Computed values

compound  space group  method  V/N [A^3/atom]  measured
LiAgMoO4  Imma  r²SCAN  12.8  -
Ni4Ga3Si  R3  r²SCAN  11.9  -
RbLaPdO3  C2/m  r²SCAN  16.9  -
PdSe  P4_2/m  r²SCAN  20.1  PdSe (P42/mbc): volume = 19.50 Å³/atom (153 K, diffraction)
LaRh3C  Pm-3m  r²SCAN  15.2  -
BaPbBr2Cl2  Pc  r²SCAN  30.1  -
cubic BaThO3  -  HSE  19.0  volume = 17.98 Å³/atom (diffraction)
BaSrTiGeO6  Pmmm  r2SCAN+rVV10  11.8  -
Ba3Hg4Te  R-3m  r²SCAN  35.7  -
SrAlSi3  I4mm  r²SCAN  20.3  -
Sb5Te4  C2/m  r²SCAN  33.1  -
CaB5C  P4mm  GGA-PBEsol  9.4  -
YMo2Si2C  P4/mmm  r²SCAN  15.6  -
SrZn2  Imma  r²SCAN  23.3  volume = 24.28 Å³/atom (diffraction)
testibiopalladite (PdSbTe)  -  r²SCAN  24.1  volume = 23.27 Å³/atom (diffraction)
NH4GaH3Br  P6_3mc  HSE06+D3  13.8  -